Computed values

Formula & Symmetry & Case & experiment & Functional & Mean atomic volume [Å^3/atom] \\
\hline
cubic LuRuZn4 intermetallic & F-43m & - & - & PBEsol & 14.6 \\
monoclinic magnesium lutetium tungsten oxide Mg2LuWO6 & C2/m & - & - & PBEsol & 11.6 \\
Mg4Ge3Se5Te2 & R3m & -2% biaxial strain in the (0001) plane & - & HSE06 & 22.1 \\
cubic lithium hafnium iridium silicide LiHfIrSi & F-43m & - & - & HSE06 & 14.4 \\
tetragonal ordered Hf0.5Zr0.5Ga & I-4m2 & - & - & PBEsol & 18.4 \\
trigonal As2Ga2NSb & P3m1 & - & - & r2SCAN & 20.1 \\
rhombohedral yttrium hafnium zirconium oxide Y4HfZr3O14 & R-3m & +1.5% biaxial strain in the (0001) plane & - & r2SCAN & 13.3 \\
rhombohedral BaMgZn2 intermetallic & R3m & +1% uniaxial strain along [0001] & - & HSE06 & 28.6 \\
Ni4Cu5Sn3 & P3m1 & +1% biaxial strain in the (11-20) plane & - & PBEsol & 13.3 \\
orthorhombic iron nickel boride FeNi3B4 & Pmm2 & - & - & MACE-MPA-0 (machine-learned potential) & 7.9 \\
orthorhombic GeIn2MgN4 & Pmm2 & - & - & PET-OMAD-S (machine-learned potential) & 13.3 \\
NbO2 & Fm-3m & - & NbO2 (I41/a): volume = 11.59 Å³/atom (diffraction) & mBEEF & 10.2 \\
tetragonal calcium ruthenium carbide CaRuC & P4/nmm & - & - & r2SCAN & 19.0 \\
triclinic C4H5N3O5 & P-1 & - & volume = 9.84 Å³/atom (170 K, diffraction) & rVV10 & 9.5 \\
δ-NTa & - & at 5 GPa & NTa (P6/mmm) at ambient pressure: volume = 11.28 Å³/atom (diffraction) & PBEsol & 10.4 \\
rhombohedral sodium zinc antimonide Na4ZnSb2 & R-3m & - & - & PBEsol & 31.6 \\
scheelite CaO4W & - & +1.5% uniaxial strain along [001] & unstrained CaO4W (I41/a): volume = 13.03 Å³/atom (diffraction) & r2SCAN & 13.2 \\
hexagonal BN & - & -2.4% uniaxial strain along [1-100] & unstrained BN (P63/mmc): volume = 9.04 Å³/atom (diffraction) & LDA & 8.6 \\
ScInPbI6 & P312 & - & - & WC & 40.6 \\
rhombohedral CN4Nb5 & R-3m & at 20 GPa & - & r2SCAN & 10.3 \\
TiMoTaC3 & P3m1 & at 8 GPa & - & PBEsol & 10.1 \\
monoclinic lanthanum yttrium oxide La7YO12 & Pm & +0.8% biaxial strain in the (001) plane & - & PBEsol & 15.3 \\
gray As & - & at 2 GPa & As (R-3m) at ambient pressure: volume = 21.30 Å³/atom (4 K, diffraction) & r2SCAN+D3(BJ) & 20.6 \\
zinc blende SZn & F-43m & - & volume = 19.78 Å³/atom (diffraction) & CHGNet 0.3.0 (machine-learned potential) & 20.2 \\
tetragonal TaRh intermetallic & P4/nmm & - & - & PBEsol & 15.8 \\
tetragonal FNiO3Pb2 & P4/nmm & - & - & PET-OMat-S (machine-learned potential) & 14.4 \\
rhombohedral Hg3MgS2Se2 & R3m & +2% biaxial strain in the (0001) plane & - & PBEsol & 27.0 \\
trigonal Nb2S2Se4V & P3m1 & - & - & rev-vdW-DF2 & 20.8 \\
orthorhombic Al2InPtSi2Sr3 & Amm2 & - & - & PET-OMAD-S (machine-learned potential) & 22.5 \\
monoclinic C6H8O5 & P2/c & at 1 GPa & C6H8O5 (P2/c) at ambient pressure: volume = 8.54 Å³/atom (203 K, diffraction) & rVV10 & 7.9 \\
triclinic CaGe2O5 & - & - & volume = 11.35 Å³/atom (diffraction) & PET-OMat-S (machine-learned potential) & 11.9 \\
hexagonal nickel antimonide Ni3Sb & P6_3/mmc & at 20 GPa & Ni3Sb (Pmmn) at ambient pressure: volume = 13.02 Å³/atom (diffraction) & PBEsol & 11.4 \\